crystal & symmetry & system & observed & method & remark & result \\
\hline
In$_2$Al$_2$P$_3$Bi & Pm & Ge incorporated on the Bi sublattice, 1-in-4 replacement & - & GGA-PBEsol & doubtful & net spin moment of the cell 0.175 μB; largest spin moment on one atom 0.014 μB \\
TiSnSiO6 & P1 & - & - & rigid-ion Morse (force field) & doubtful: the cell and its end members may not have kept one structure & energy of mixing from TiSi2O6 and TiSn2O6 in the C2 structure 118.0 meV/atom \\
GaB$_5$Sb$_3$As$_3$ & Cm & - & - & GGA-PBE & - & volume 17.6 Å³ per atom \\
ordered In$_{0.5}$Al$_{0.5}$N (11-20) & P3m1 & t$_{film}$ = 5.0 Å & - & PBE+D3 & - & electron affinity 4.36 eV \\
Sc3In2GaN6 & C2/m & - & - & HSE06 hybrid DFT & - & calculated smallest direct gap 1.487 eV \\
hcp aluminum (10-10) & - & t$_{film}$ = 12.4 Å & Al (fcc, Fm-3m): mean surface energy = 1.1 J/m² & PET-OMat-S (machine-learned potential) & - & surface energy 0.73 J/m² \\
ordered Hf$_{0.5}$Ti$_{0.5}$O$_2$ & I-4m2 & - & - & rSCAN & - & calculated smallest direct gap 2.955 eV \\
TiCo & - & (110) thin film, ~8 Å thick, outermost Ti replaced by Al & - & GGA-PBE & - & work function 4.71 eV \\
AgNO2 & Imm2 & - & - & rev-vdW-DF2 & - & calculated widest gap near the Fermi level 1.159 eV; calculated gap between filled and empty levels 1.159 eV \\
La & - & (10-10) film, about 10 Å thick & - & DFT-LDA & - & calculated band gap 0.00 eV \\
barium selenite (100) & P2$_1$/m & t$_{film}$ = 8.9 Å & - & GGA-PBEsol & - & calculated smallest direct gap 3.953 eV \\
aluminum monoxycarbide & P-6m2 & neutral Al monovacancy (next to 3 C and 2 O), 32 atoms/cell & - & r2SCAN meta-GGA & - & mean outward shift of the defect site's first shell of neighbours 0.107 Å; largest shift of a host atom 0.187 Å \\
Cd5STe4 & R3m & (11-20) surface, 9.0 Å film & - & PBE+D3 & - & electron affinity 3.66 eV \\
CsCl-type RhMg (110) & Pm-3m & t$_{film}$ = 11.0 Å & - & rVV10 & doubtful: it includes the strain energy of another functional's geometry & surface energy 1.71 J/m² \\
Na$_2$Rb$_3$CsO$_6$ & Pmm2 & - & - & r2SCAN meta-GGA & - & mean distance from Na to its 6 nearest neighbours 2.597 Å \\
GaSc$_2$N$_3$ (10-10) & P-3m1 & t$_{film}$ = 5.4 Å & - & GGA-PBE & doubtful: it includes the strain energy of another functional's geometry & surface energy 2.22 J/m² \\
Sn$_4$Ge$_3$ & C2/m & - & - & GGA-PBE & - & volume 25.5 Å³ per atom \\
Si2CGe & Cm & neutral C vacancy (site 1 of 3), 36-atom cell, from the pure elements & - & DFT-LDA & doubtful & formation energy -0.57 eV \\
MgGeN2 & P3m1 & Sb substituting for Ge, under -0.5% of biaxial strain in the (0001) plane (on the ordered crystal's own axes), 1 in 9 & MgGeN2 (Pna21): band gap = 4.28 eV (film, optical transmittance) & GGA-PBEsol & doubtful & calculated widest gap near the Fermi level 0.243 eV \\
TiHfPb$_2$O$_6$ & Pmm2 & neutral Hf antisite on the Ti site, 40-atom simulation cell, with respect to the elemental phases & - & SevenNet-0 (machine-learned potential) & - & formation energy -1.19 eV \\
ordered Hf$_{0.5}$Ti$_{0.5}$Si$_2$ (001) & C2/m & t$_{film}$ = 19.2 Å & - & DFT-LDA & doubtful: it includes the strain energy of another functional's geometry & surface energy 1.85 J/m² \\
SnSi3 & R3m & neutral Sn-on-Si antisite (next to 3 Si and 1 Sn), 28-atom cell, Si-rich & - & rSCAN & doubtful: it includes the strain energy of another functional's geometry & formation energy -0.83 eV \\
lautite (CuAsS) & - & neutral As monovacancy, 24-atom simulation cell, with respect to the elemental phases & - & r2SCAN meta-GGA & doubtful: it includes the strain energy of another functional's geometry & formation energy 1.46 eV \\
SnTiSSe$_3$ & Pm & - & - & PBE+D3(BJ) & - & formation energy -0.74 eV per atom \\